Relaxed structures from a DFT study of Pd on Ti's site in Pb2ZrTiO6 (R3m)

They can include metastable forms and reference structures, such as a clean host or a free molecule. Learned potentials proposed many of the starting structures, and made any amorphous part.

A periodic cell (36 O, 12 Pb, 1 Pd, 5 Ti and 6 Zr atoms), relaxed in DD-RSH-CAM with forces of up to 0.12 eV/Å left:
60
Lattice="5.7339 -6.621 -4.7477 -2.867 8.2762 -4.7477 5.7339 6.621 4.7477" pbc="T T T"
O 4.222 2.429 -7.615
Pb 2.853 4.935 -7.112
Pd 2.865 1.655 -6.4
O 5.716 -1.664 -5.315
O 4.323 0.834 -5.324
O 2.881 3.334 -5.327
O 1.419 5.794 -5.323
O 4.317 5.807 -5.31
O 7.177 5.821 -5.331
Pb 5.601 3.242 -4.752
Pb 2.936 -1.579 -4.735
Pb 0.035 3.295 -4.728
Pb 2.883 8.277 -4.71
Zr 8.576 4.908 -3.864
Zr 5.779 -0.016 -3.844
Zr 2.847 4.973 -3.842
O 4.211 -0.852 -2.878
O 7.271 -0.867 -2.86
O 5.669 1.752 -2.873
O 1.334 4.06 -2.868
O 4.342 4.059 -2.885
O 2.862 6.72 -2.874
O 8.592 6.713 -2.877
O 1.508 9.049 -2.882
O 4.218 9.048 -2.887
O 7.246 9.057 -2.868
O 7.052 4.09 -2.849
Pb 8.768 1.613 -2.416
Pb 2.999 1.68 -2.424
Pb 5.751 6.626 -2.379
Pb -0.035 6.658 -2.366
Ti 2.863 -1.651 -1.478
Ti 8.597 -1.665 -1.473
Ti 0.038 3.314 -1.476
Ti 5.793 3.303 -1.494
Ti 2.868 8.276 -1.479
O 2.849 -0.009 -0.574
O 8.642 -0.007 -0.579
O 1.401 2.472 -0.565
O 4.288 2.475 -0.572
O 10.045 2.463 -0.582
O 5.693 4.947 -0.583
O 7.154 7.434 -0.573
O 1.44 7.461 -0.568
O 4.272 7.452 -0.581
O 2.877 9.938 -0.579
O 4.292 12.442 -0.574
O 7.138 2.474 -0.549
Pb 2.942 4.977 0.027
Zr 2.896 1.673 0.863
Zr 8.592 1.682 0.873
Zr 5.785 6.623 0.864
O 2.884 3.415 1.866
O 8.62 3.408 1.871
O 7.251 5.723 1.876
O 4.233 5.772 1.857
O 5.669 8.364 1.871
O 4.361 10.704 1.867
Pb 5.756 3.332 2.364
Pb 5.755 6.597 4.673

A periodic cell (36 O, 12 Pb, 1 Pd, 5 Ti and 6 Zr atoms, charge -1, net moment 1 μB), relaxed in DD-RSH-CAM with forces of up to 0.11 eV/Å left:
60
Lattice="5.7339 -6.621 -4.7477 -2.867 8.2762 -4.7477 5.7339 6.621 4.7477" pbc="T T T"
O 4.368 2.379 -7.793
Pb 2.997 4.956 -7.112
Pd 2.864 1.661 -6.372
O 5.735 -1.677 -5.332
O 4.308 0.764 -5.303
O 2.938 3.392 -5.309
O 1.424 5.82 -5.321
O 4.292 5.836 -5.322
O 7.145 5.792 -5.322
Pb 2.883 -1.557 -4.736
Pb 0.055 3.202 -4.73
Pb 5.614 3.304 -4.736
Pb 2.979 8.253 -4.726
Zr 5.727 0.009 -3.874
Zr 8.586 4.932 -3.875
Zr 2.846 4.969 -3.855
O 4.188 -0.89 -2.898
O 7.226 -0.869 -2.896
O 5.677 1.749 -2.899
O 1.339 4.035 -2.893
O 4.37 4.089 -2.887
O 7.07 4.059 -2.867
O 2.863 6.732 -2.888
O 8.586 6.678 -2.87
O 4.278 9.022 -2.875
O 1.579 9.078 -2.902
O 7.263 9.096 -2.883
Pb 2.947 1.687 -2.423
Pb 8.653 1.691 -2.387
Pb -0.118 6.686 -2.394
Pb 5.732 6.717 -2.343
Ti 2.908 -1.654 -1.492
Ti 8.649 -1.64 -1.479
Ti 0.01 3.321 -1.491
Ti 5.769 3.346 -1.501
Ti 2.829 8.262 -1.49
O 2.881 0.008 -0.643
O 8.585 0.007 -0.585
O 1.409 2.463 -0.613
O 4.297 2.479 -0.643
O 7.146 2.48 -0.574
O 10.021 2.497 -0.58
O 5.683 4.92 -0.554
O 1.402 7.465 -0.597
O 2.893 9.937 -0.594
O 4.289 12.46 -0.569
O 4.172 7.4 -0.546
O 6.913 7.44 -0.498
Pb 0.158 0.03 -0.036
Pb 2.844 5.029 0.023
Zr 2.984 1.708 0.838
Zr 8.639 1.688 0.875
Zr 5.715 6.6 0.913
O 2.806 3.403 1.871
O 8.535 3.416 1.882
O 4.148 5.712 1.885
O 7.214 5.73 1.881
O 5.619 8.36 1.891
O 4.359 10.713 1.875
Pb 5.866 3.313 2.373

A periodic cell (36 O, 12 Pb, 1 Pd, 5 Ti and 6 Zr atoms, charge -2, net moment 2 μB), relaxed in DD-RSH-CAM with forces of up to 0.16 eV/Å left:
60
Lattice="5.7339 -6.621 -4.7477 -2.867 8.2762 -4.7477 5.7339 6.621 4.7477" pbc="T T T"
Pb 2.871 1.643 -9.445
O 4.206 2.605 -7.755
Pb 2.931 4.872 -7.081
Pd 2.88 1.659 -6.3
O 7.181 5.818 -5.353
O 5.747 -1.682 -5.31
O 4.569 0.833 -5.25
O 4.314 5.831 -5.312
O 1.401 5.906 -5.264
O 2.77 3.541 -5.245
Pb 2.774 -1.51 -4.72
Pb 5.681 3.15 -4.733
Pb 0.138 3.377 -4.716
Pb 2.867 8.263 -4.715
Zr 8.599 4.873 -3.899
Zr 5.725 -0.053 -3.822
Zr 2.914 4.994 -3.818
O 8.696 6.625 -3.005
O 7.082 8.962 -2.982
O 7.277 -0.92 -2.874
O 4.162 -0.835 -2.864
O 5.841 1.728 -2.886
O 4.38 4.02 -2.871
O 1.345 4.147 -2.868
O 7.07 4.103 -2.858
O 2.913 6.783 -2.876
O 1.474 9.011 -2.885
O 4.179 9.109 -2.912
Pb 8.55 1.621 -2.4
Pb 2.831 1.672 -2.384
Pb 5.874 6.769 -2.375
Pb -0.06 6.642 -2.343
Ti 2.876 -1.664 -1.474
Ti 8.603 -1.648 -1.491
Ti -0.02 3.321 -1.485
Ti 5.737 3.354 -1.501
Ti 2.882 8.241 -1.493
O 2.793 0.018 -0.616
O 8.544 0.018 -0.627
O 4.318 2.419 -0.641
O 1.47 2.534 -0.642
O 7.177 2.506 -0.611
O 10.058 2.463 -0.594
O 4.317 7.471 -0.587
O 2.822 9.924 -0.618
O 4.324 12.342 -0.611
O 5.655 4.873 -0.516
O 7.079 7.198 -0.495
O 1.549 7.397 -0.544
Pb 2.856 5.002 0.027
Zr 2.918 1.686 0.84
Zr 8.555 1.731 0.85
Zr 5.7 6.645 0.91
O 2.893 3.42 1.856
O 8.635 3.425 1.888
O 7.188 5.677 1.881
O 4.158 5.769 1.873
O 5.79 8.389 1.869
O 4.405 10.678 1.863
Pb 5.748 3.339 2.369

A periodic cell (36 O, 12 Pb, 1 Pd, 5 Ti and 6 Zr atoms, charge -3, net moment 1 μB), relaxed in DD-RSH-CAM with forces of up to 0.13 eV/Å left:
60
Lattice="5.7339 -6.621 -4.7477 -2.867 8.2762 -4.7477 5.7339 6.621 4.7477" pbc="T T T"
Pb 2.879 1.679 -9.331
O 4.319 2.399 -7.726
Pd 3.391 1.956 -5.466
O 4.408 0.217 -5.409
O 2.428 3.724 -5.351
O 7.079 5.707 -5.382
O 4.27 5.821 -5.336
O 5.978 -1.818 -5.206
O 1.356 6.029 -5.228
Pb 5.901 3.311 -4.756
Pb 0.2 3.364 -4.757
Pb 2.829 8.288 -4.732
Zr 5.719 -0.07 -3.875
Zr 8.693 4.853 -3.927
Zr 2.944 5.037 -3.831
O 8.42 6.582 -3.065
O 5.831 1.703 -2.968
O 7.089 9.053 -3.038
O 4.185 -0.883 -2.87
O 7.336 -0.832 -2.92
O 7.103 4.049 -2.896
O 1.39 4.119 -2.884
O 4.4 4.05 -2.9
O 2.842 6.779 -2.87
O 1.487 9.035 -2.94
O 4.177 9.093 -2.878
Pb 5.526 -3.413 -2.473
Pb -0.005 6.734 -2.49
Pb 6.211 6.931 -2.505
Pb 8.446 1.57 -2.403
Pb 2.771 1.67 -2.401
Ti 8.552 -1.675 -1.506
Ti 2.881 -1.62 -1.514
Ti -0.036 3.313 -1.475
Ti 5.687 3.382 -1.528
Ti 2.9 8.255 -1.5
O 2.823 0.054 -0.671
O 4.309 2.44 -0.671
O 1.385 7.455 -0.651
O 8.52 -0.012 -0.629
O 7.133 2.445 -0.646
O 1.481 2.462 -0.647
O 10.054 2.5 -0.565
O 2.735 9.879 -0.573
O 4.268 12.396 -0.603
O 5.686 4.842 -0.504
O 7.089 7.232 -0.477
O 4.177 7.466 -0.471
Pb 8.487 5.249 -0.159
Pb 2.761 4.933 -0.041
Zr 2.886 1.686 0.831
Zr 8.489 1.769 0.844
Zr 5.648 6.662 0.873
O 2.809 3.425 1.81
O 4.248 5.639 1.914
O 7.17 5.679 1.853
O 5.798 8.384 1.866
O 8.694 3.371 1.992
O 4.427 10.765 1.956
Pb 5.689 3.577 2.3

A periodic cell (36 O, 12 Pb, 1 Pd, 5 Ti and 6 Zr atoms, charge -4), relaxed in DD-RSH-CAM with forces of up to 0.11 eV/Å left:
60
Lattice="5.7339 -6.621 -4.7477 -2.867 8.2762 -4.7477 5.7339 6.621 4.7477" pbc="T T T"
O 4.303 2.474 -7.847
Pb 2.751 4.61 -7.241
O 4.375 0.193 -5.388
O 7.163 5.786 -5.387
O 2.42 3.686 -5.283
O 4.337 5.744 -5.316
Pd 3.398 1.941 -5.247
O 1.393 6.016 -5.198
O 5.939 -1.842 -5.13
Pb 5.667 3.253 -4.781
Pb 5.753 -6.561 -4.727
Pb 0.103 3.39 -4.718
Pb 2.853 8.291 -4.718
Zr 5.702 -0.059 -3.883
Zr 8.589 4.81 -3.937
Zr 2.896 5.047 -3.816
O 8.608 6.633 -3.139
O 7.144 9.076 -3.083
O 5.9 1.738 -2.956
O 7.307 -0.82 -2.894
O 4.413 4.081 -2.872
O 2.896 6.806 -2.883
O 1.51 9.075 -2.918
O 4.215 9.109 -2.902
O 4.166 -0.797 -2.836
O 1.38 4.142 -2.838
O 7.138 4.187 -2.724
Pb -0.419 6.833 -2.64
Pb 6.26 6.955 -2.55
Pb 2.744 1.599 -2.469
Pb 8.399 1.517 -2.435
Ti 8.567 -1.695 -1.506
Ti 2.931 -1.635 -1.496
Ti -0.01 3.344 -1.466
Ti 5.688 3.399 -1.518
Ti 2.855 8.234 -1.494
O 4.323 2.391 -0.693
O 2.818 0.001 -0.609
O 8.504 -0.017 -0.632
O 1.467 2.479 -0.638
O 7.139 2.451 -0.634
O 10.065 2.48 -0.606
O 1.437 7.464 -0.582
O 2.877 9.9 -0.591
O 4.331 12.362 -0.616
O 7.065 7.091 -0.528
O 4.211 7.456 -0.509
O 5.618 4.785 -0.411
Pb 8.445 5.2 -0.131
Pb 2.72 4.986 -0.046
Zr 2.954 1.728 0.781
Zr 8.499 1.776 0.807
Zr 5.618 6.641 0.85
O 2.837 3.442 1.81
O 5.82 8.392 1.815
O 4.183 5.713 1.906
O 7.159 5.687 1.871
O 4.43 10.814 1.925
O 8.719 3.376 1.962
Pb 5.786 3.531 2.324

A periodic cell (36 O, 12 Pb, 1 Pd, 5 Ti and 6 Zr atoms, charge +2, net moment 2 μB), relaxed in DD-RSH-CAM with forces of up to 0.14 eV/Å left:
60
Lattice="5.7339 -6.621 -4.7477 -2.867 8.2762 -4.7477 5.7339 6.621 4.7477" pbc="T T T"
O 4.189 2.331 -7.652
Pd 2.792 1.587 -6.458
O 5.728 -1.698 -5.274
O 4.136 0.764 -5.294
O 2.823 3.164 -5.301
O 1.41 5.734 -5.298
O 4.3 5.75 -5.292
O 7.129 5.731 -5.297
Pb 2.918 -1.703 -4.667
Pb 0.036 3.311 -4.727
Pb 5.85 3.378 -4.746
Zr 8.648 4.949 -3.863
Zr 5.853 -0.007 -3.844
Zr 2.898 5.052 -3.825
O 4.311 -1.009 -2.856
O 5.667 1.716 -2.878
O 1.36 4.039 -2.886
O 4.324 4.034 -2.869
O 7.051 4.071 -2.875
O 8.458 6.679 -2.869
O 1.441 8.987 -2.888
O 4.171 9.038 -2.855
O 7.213 8.999 -2.877
O 7.214 -0.962 -2.82
O 2.751 6.695 -2.797
Pb 5.75 -2.998 -2.463
Pb 0.281 6.769 -2.526
Pb 8.806 1.659 -2.427
Pb 2.922 1.766 -2.392
Pb 5.813 6.587 -2.434
Ti 2.873 -1.657 -1.459
Ti 8.636 -1.674 -1.45
Ti 5.767 3.296 -1.514
Ti 0.015 3.374 -1.489
Ti 2.929 8.3 -1.46
O 2.854 -0.057 -0.571
O 8.63 -0.041 -0.567
O 1.403 2.42 -0.587
O 4.284 2.428 -0.564
O 10.047 2.449 -0.56
O 5.683 4.902 -0.573
O 7.077 7.424 -0.623
O 1.378 7.476 -0.564
O 4.286 12.399 -0.56
O 7.115 2.43 -0.546
O 4.227 7.426 -0.531
O 2.823 9.915 -0.531
Pb 0.048 0.108 -0.156
Pb 5.708 0.181 -0.032
Pb 3.017 4.944 -0.002
Zr 8.586 1.629 0.87
Zr 2.832 1.68 0.894
Zr 5.78 6.614 0.868
O 8.564 3.377 1.844
O 2.851 3.391 1.88
O 4.242 5.71 1.885
O 7.263 5.698 1.876
O 5.667 8.323 1.879
O 4.36 10.657 1.903
Pb 5.795 3.373 2.334

A periodic cell (36 O, 12 Pb, 6 Ti and 6 Zr atoms), relaxed in HSE06 with forces of up to 0.12 eV/Å left:
60
Lattice="5.7339 -6.621 -4.7477 -2.867 8.2762 -4.7477 5.7339 6.621 4.7477" pbc="T T T"
O 4.219 2.422 -7.625
Ti 2.861 1.659 -6.232
O 5.722 -1.654 -5.33
O 4.275 0.817 -5.325
O 2.88 3.306 -5.327
O 1.414 5.79 -5.322
O 4.303 5.8 -5.311
O 7.156 5.798 -5.325
Pb 2.873 -1.641 -4.745
Pb 5.711 3.309 -4.736
Pb -2.848 8.266 -4.746
Zr 5.742 -0.008 -3.862
Zr 2.854 4.97 -3.856
Zr 8.585 4.961 -3.863
O 4.203 -0.88 -2.884
O 7.235 -0.883 -2.868
O 5.672 1.745 -2.876
O 1.335 4.079 -2.875
O 4.362 4.088 -2.872
O 7.075 4.068 -2.878
O 2.854 6.717 -2.869
O 8.593 6.715 -2.88
O 4.231 9.037 -2.889
O 1.523 9.058 -2.87
O 7.247 9.052 -2.872
Pb 5.783 -3.3 -2.404
Pb 2.934 1.655 -2.415
Pb 8.655 1.667 -2.411
Pb -0.029 6.614 -2.411
Pb 5.717 6.666 -2.41
Ti 2.877 -1.653 -1.485
Ti 8.607 -1.656 -1.481
Ti 0.021 3.305 -1.483
Ti 5.745 3.32 -1.481
Ti 2.848 8.274 -1.484
O 2.864 0.001 -0.578
O 8.6 -0.002 -0.582
O 1.41 2.486 -0.562
O 4.294 2.495 -0.57
O 7.139 2.473 -0.57
O 10.025 2.496 -0.574
O 5.722 4.962 -0.575
O 1.433 7.467 -0.559
O 4.287 7.454 -0.578
O 7.163 7.454 -0.568
O 2.89 9.935 -0.585
O 4.303 12.427 -0.569
Pb 5.766 0.02 0.003
Pb 2.884 4.961 0.004
Pb 5.712 9.943 0.002
Zr 2.883 1.649 0.89
Zr 8.617 1.662 0.883
Zr 5.737 6.624 0.885
O 2.839 3.407 1.868
O 8.564 3.407 1.876
O 4.204 5.744 1.863
O 7.232 5.744 1.875
O 5.683 8.374 1.875
O 4.369 10.719 1.868
Pb 5.776 3.322 2.332

A periodic cell (36 O, 12 Pb, 6 Ti and 6 Zr atoms), relaxed in DD-RSH-CAM with forces of up to 0.16 eV/Å left:
60
Lattice="5.7339 -6.621 -4.7477 -2.867 8.2762 -4.7477 5.7339 6.621 4.7477" pbc="T T T"
Pb 2.869 1.647 -9.475
O 4.205 2.428 -7.633
Ti 2.85 1.674 -6.234
O 5.711 -1.66 -5.339
O 4.264 0.821 -5.335
O 2.856 3.308 -5.331
O 1.405 5.804 -5.325
O 4.287 5.797 -5.334
O 7.137 5.799 -5.331
Pb 5.725 3.336 -4.708
Pb 2.902 8.294 -4.728
Zr 5.718 0.007 -3.857
Zr 8.582 4.967 -3.868
Zr 2.848 4.968 -3.848
O 4.183 -0.872 -2.887
O 7.212 -0.897 -2.887
O 5.683 1.754 -2.878
O 1.324 4.087 -2.877
O 4.365 4.092 -2.88
O 7.072 4.068 -2.891
O 2.86 6.726 -2.882
O 8.595 6.717 -2.893
O 1.509 9.049 -2.88
O 7.233 9.043 -2.882
O 4.212 9.059 -2.898
Pb 5.79 -3.276 -2.393
Pb 2.862 1.628 -2.387
Pb 8.614 1.7 -2.384
Pb -0.05 6.615 -2.389
Pb 5.709 6.66 -2.379
Ti 2.872 -1.663 -1.49
Ti 8.605 -1.644 -1.489
Ti 0.006 3.314 -1.492
Ti 5.716 3.313 -1.479
Ti 2.835 8.268 -1.492
O 2.845 -0.003 -0.588
O 8.576 -0.007 -0.587
O 1.402 2.493 -0.579
O 4.288 2.487 -0.583
O 7.134 2.478 -0.586
O 10.019 2.485 -0.591
O 5.717 4.965 -0.585
O 1.425 7.452 -0.576
O 4.279 7.463 -0.591
O 7.16 7.46 -0.581
O 2.87 9.934 -0.603
O 4.29 12.423 -0.591
Pb 2.856 4.96 0.024
Pb 8.575 4.992 0.014
Pb 5.701 9.93 0.019
Zr 2.867 1.645 0.895
Zr 8.611 1.67 0.88
Zr 5.711 6.618 0.881
O 2.823 3.407 1.857
O 8.55 3.414 1.864
O 4.186 5.747 1.863
O 7.229 5.763 1.858
O 5.703 8.377 1.856
O 4.357 10.707 1.858
Pb 5.783 3.298 2.35

A periodic cell (36 O, 12 Pb, 1 Pd, 5 Ti and 6 Zr atoms, charge +2), relaxed in HSE06:
60
Lattice="5.7339 -6.621 -4.7477 -2.867 8.2762 -4.7477 5.7339 6.621 4.7477" pbc="T T T"
O 4.223 2.36 -7.705
Pd 2.919 1.66 -6.404
O 5.706 -1.609 -5.356
O 3.25 3.327 -5.36
O 7.273 5.913 -5.379
O 4.48 1.076 -5.333
O 1.463 5.768 -5.346
O 4.39 5.776 -5.228
Pb 5.276 3.048 -4.476
Zr 8.58 4.957 -3.953
Zr 5.771 -0.106 -3.847
Zr 2.783 5.054 -3.832
O 6.853 3.927 -3.328
O 4.236 9.028 -2.968
O 4.184 -0.92 -2.929
O 1.266 4.102 -2.922
O 7.202 -0.948 -2.818
O 5.573 1.674 -2.818
O 4.242 4.003 -2.818
O 8.514 6.645 -2.793
O 2.814 6.715 -2.814
O 1.493 9.019 -2.85
O 7.213 9.003 -2.814
Pb 2.692 1.531 -2.489
Pb 8.716 1.668 -2.476
Pb 0.065 6.7 -2.452
Pb 5.748 6.783 -2.468
Pb 5.952 -3.248 -2.432
Ti 2.902 -1.678 -1.494
Ti 8.664 -1.661 -1.456
Ti 0.002 3.329 -1.504
Ti 2.837 8.322 -1.47
Ti 5.684 3.28 -1.421
O 3.01 9.997 -0.669
O 2.881 0.004 -0.609
O 8.652 0.005 -0.59
O 1.421 2.5 -0.593
O 7.187 2.51 -0.638
O 5.792 4.961 -0.643
O 4.326 7.511 -0.598
O 10.062 2.496 -0.546
O 7.235 7.519 -0.467
O 1.457 7.562 -0.474
O 4.335 12.46 -0.509
O 4.366 2.526 -0.424
Pb 5.809 0.062 -0.033
Pb 2.92 4.933 0
Pb 8.573 4.961 -0.022
Pb 5.651 9.891 -0.04
Zr 5.75 6.631 0.81
Zr 2.899 1.642 0.863
Zr 8.66 1.676 0.855
O 4.201 5.747 1.798
O 2.796 3.373 1.898
O 8.486 3.407 1.87
O 7.215 5.771 1.909
O 5.694 8.341 1.91
O 4.245 10.62 1.875
Pb 5.844 3.331 2.256
Pb 5.769 6.589 4.566

A periodic cell (36 O, 12 Pb, 1 Pd, 5 Ti and 6 Zr atoms, charge -2, net moment 2 μB), relaxed in HSE06 with forces of up to 0.22 eV/Å left:
60
Lattice="5.7339 -6.621 -4.7477 -2.867 8.2762 -4.7477 5.7339 6.621 4.7477" pbc="T T T"
O 4.419 2.259 -7.727
Pb 2.812 4.895 -7.122
Pd 2.861 1.662 -6.315
O 7.11 5.669 -5.366
O 4.358 0.52 -5.252
O 1.389 5.787 -5.279
O 5.891 -1.74 -5.242
O 3.028 3.529 -5.24
O 4.299 5.963 -5.244
Pb 2.959 -1.538 -4.769
Pb 0.076 3.2 -4.75
Pb 5.592 3.336 -4.757
Pb 2.873 8.261 -4.744
Pb 8.587 8.268 -4.732
Zr 8.602 4.889 -3.894
Zr 5.753 0.006 -3.833
Zr 2.842 4.985 -3.823
O 8.392 6.636 -2.995
O 7.3 9.296 -2.994
O 4.283 -0.978 -2.857
O 7.349 -0.783 -2.858
O 5.589 1.758 -2.881
O 7.107 3.981 -2.89
O 2.765 6.781 -2.866
O 4.308 8.971 -2.859
O 1.601 9.185 -2.901
O 1.396 3.977 -2.847
O 4.423 4.2 -2.849
Pb 8.685 1.646 -2.42
Pb 2.885 1.652 -2.434
Pb -0.13 6.706 -2.401
Pb 5.82 6.673 -2.396
Ti 2.874 -1.658 -1.479
Ti 8.588 -1.653 -1.468
Ti 0.005 3.337 -1.465
Ti 5.749 3.344 -1.505
Ti 2.854 8.236 -1.483
O 3.002 0.017 -0.626
O 8.719 0.029 -0.587
O 1.391 2.369 -0.599
O 7.093 2.412 -0.592
O 4.258 2.572 -0.614
O 9.971 2.603 -0.596
O 5.791 4.95 -0.56
O 1.384 7.526 -0.571
O 2.972 9.93 -0.606
O 4.266 12.497 -0.576
O 4.144 7.349 -0.513
O 6.869 7.547 -0.507
Pb 2.857 5.012 0.018
Zr 2.911 1.691 0.839
Zr 8.556 1.722 0.849
Zr 5.739 6.593 0.909
O 2.732 3.397 1.881
O 8.507 3.434 1.892
O 4.254 5.617 1.885
O 7.316 5.851 1.883
O 5.557 8.361 1.885
O 4.421 10.807 1.905
Pb 5.734 3.293 2.337

A periodic cell (36 O, 12 Pb, 1 Pd, 5 Ti and 6 Zr atoms, charge +2), relaxed in DD-RSH-CAM with forces of up to 0.15 eV/Å left:
60
Lattice="5.7339 -6.621 -4.7477 -2.867 8.2762 -4.7477 5.7339 6.621 4.7477" pbc="T T T"
O 4.334 2.194 -7.677
Pd 2.937 1.598 -6.416
O 5.871 -1.648 -5.354
O 7.162 5.826 -5.355
O 4.256 0.643 -5.345
O 3.497 3.207 -5.336
O 1.41 5.673 -5.295
O 4.277 5.916 -5.281
Pb 5.495 2.947 -4.511
Zr 8.57 4.926 -3.96
Zr 5.687 -0.141 -3.866
Zr 2.855 5.085 -3.793
O 6.988 3.84 -3.198
O 4.239 -1.04 -2.884
O 7.251 -0.856 -2.901
O 1.393 4.004 -2.916
O 4.404 4.075 -2.918
O 8.391 6.661 -2.85
O 4.292 8.969 -2.913
O 7.325 9.136 -2.851
O 1.63 9.159 -2.944
O 5.47 1.633 -2.823
O 2.73 6.714 -2.742
Pb 2.756 1.588 -2.465
Pb -0.066 6.569 -2.464
Pb 5.953 -3.276 -2.391
Pb 8.656 1.638 -2.432
Pb 5.787 6.775 -2.433
Ti 2.917 -1.695 -1.475
Ti 8.637 -1.645 -1.462
Ti 0.014 3.288 -1.497
Ti 2.891 8.414 -1.532
Ti 5.676 3.318 -1.437
O 3.058 10.05 -0.688
O 2.949 -0.009 -0.623
O 8.666 0.021 -0.594
O 1.369 2.405 -0.573
O 7.095 2.451 -0.598
O 10.016 2.56 -0.567
O 5.787 4.971 -0.629
O 7.13 7.551 -0.554
O 4.264 2.596 -0.52
O 4.18 7.498 -0.541
O 1.167 8.006 -0.497
O 4.276 12.548 -0.539
Pb 5.844 0.094 -0.054
Pb 2.895 4.894 0.026
Pb 8.537 5.033 -0.021
Pb 5.724 9.947 -0.004
Zr 5.711 6.66 0.843
Zr 2.924 1.62 0.86
Zr 8.679 1.706 0.884
O 4.232 5.701 1.835
O 2.736 3.36 1.886
O 8.443 3.398 1.906
O 7.247 5.831 1.852
O 5.628 8.37 1.902
O 4.356 10.774 1.857
Pb 5.815 3.402 2.256
Pb 5.794 6.593 4.614

A periodic cell (36 O, 12 Pb, 6 Ti and 6 Zr atoms), relaxed in DD-RSH-CAM with forces of up to 0.19 eV/Å left:
60
Lattice="5.7339 -6.621 -4.7477 -2.867 8.2762 -4.7477 5.7339 6.621 4.7477" pbc="T T T"
Pb 2.882 1.646 -9.476
O 4.215 2.423 -7.631
Ti 2.854 1.664 -6.234
O 5.718 -1.655 -5.337
O 4.268 0.819 -5.335
O 2.874 3.304 -5.335
O 1.409 5.793 -5.33
O 4.301 5.802 -5.322
O 7.152 5.803 -5.334
Pb 2.862 -1.633 -4.724
Pb 5.708 3.312 -4.716
Zr 5.737 -0.002 -3.858
Zr 8.581 4.963 -3.861
Zr 2.848 4.979 -3.85
O 4.2 -0.875 -2.89
O 7.235 -0.88 -2.878
O 5.677 1.751 -2.884
O 1.331 4.084 -2.878
O 4.36 4.091 -2.878
O 7.071 4.075 -2.883
O 2.857 6.725 -2.873
O 8.594 6.719 -2.89
O 4.227 9.047 -2.896
O 1.524 9.062 -2.879
O 7.247 9.055 -2.879
Pb 5.776 -3.29 -2.378
Pb 2.917 1.657 -2.387
Pb 8.647 1.672 -2.385
Pb -0.039 6.62 -2.386
Pb 5.715 6.667 -2.388
Ti 8.605 -1.652 -1.482
Ti 2.874 -1.647 -1.489
Ti 0.017 3.31 -1.484
Ti 5.74 3.326 -1.482
Ti 2.842 8.274 -1.486
O 2.858 0 -0.584
O 8.594 -0.002 -0.59
O 1.409 2.491 -0.573
O 4.296 2.494 -0.58
O 7.135 2.476 -0.581
O 10.024 2.496 -0.584
O 5.72 4.963 -0.583
O 1.433 7.467 -0.57
O 4.284 7.461 -0.587
O 7.16 7.456 -0.579
O 2.886 9.937 -0.593
O 4.302 12.429 -0.583
Pb 5.766 0.034 0.022
Pb 2.875 4.969 0.025
Pb 5.709 9.949 0.023
Zr 2.88 1.651 0.895
Zr 8.617 1.668 0.887
Zr 5.73 6.628 0.89
O 2.841 3.412 1.859
O 8.566 3.413 1.868
O 4.199 5.75 1.859
O 7.232 5.751 1.865
O 5.688 8.38 1.866
O 4.368 10.723 1.86
Pb 5.769 3.318 2.356

A periodic cell (36 O, 12 Pb, 1 Pd, 5 Ti and 6 Zr atoms, charge -1, net moment 1 μB), relaxed in DD-RSH-CAM with forces of up to 0.13 eV/Å left:
60
Lattice="5.7339 -6.621 -4.7477 -2.867 8.2762 -4.7477 5.7339 6.621 4.7477" pbc="T T T"
O 4.227 2.464 -7.611
Pb 2.852 4.928 -7.065
Pd 2.863 1.648 -6.369
O 7.163 5.807 -5.373
O 5.703 -1.661 -5.309
O 4.348 0.807 -5.295
O 1.401 5.899 -5.288
O 4.321 5.868 -5.295
O 2.809 3.537 -5.237
Pb 2.867 -1.559 -4.733
Pb 5.621 3.249 -4.729
Pb 0.141 3.297 -4.727
Pb 2.875 8.294 -4.725
Zr 5.726 -0.003 -3.86
Zr 8.597 4.833 -3.915
Zr 2.873 4.988 -3.802
O 8.645 6.615 -3.052
O 4.181 -0.817 -2.865
O 7.255 -0.849 -2.881
O 5.715 1.763 -2.885
O 7.061 4.075 -2.88
O 2.884 6.795 -2.878
O 7.217 9.045 -2.863
O 1.491 9.064 -2.91
O 4.21 9.105 -2.907
O 1.325 4.142 -2.845
O 4.381 4.102 -2.845
Pb 2.856 1.613 -2.39
Pb 8.621 1.613 -2.374
Pb -0.088 6.626 -2.369
Pb 5.821 6.598 -2.38
Ti 2.862 -1.664 -1.492
Ti 8.596 -1.662 -1.486
Ti -0.005 3.31 -1.475
Ti 5.735 3.3 -1.486
Ti 2.865 8.24 -1.505
O 2.771 0.023 -0.597
O 8.626 0.017 -0.591
O 1.426 2.525 -0.58
O 4.308 2.464 -0.579
O 7.161 2.485 -0.581
O 10.042 2.478 -0.596
O 5.72 4.941 -0.581
O 1.453 7.445 -0.572
O 7.137 7.366 -0.557
O 4.281 7.453 -0.582
O 2.835 9.924 -0.642
O 4.302 12.39 -0.632
Pb 2.857 4.985 0.038
Pb 2.879 14.774 -0.04
Zr 2.854 1.669 0.87
Zr 8.616 1.677 0.879
Zr 5.737 6.633 0.871
O 2.851 3.425 1.861
O 8.652 3.427 1.87
O 7.23 5.727 1.853
O 4.205 5.775 1.854
O 5.784 8.376 1.869
O 4.383 10.666 1.857
Pb 5.736 3.29 2.328
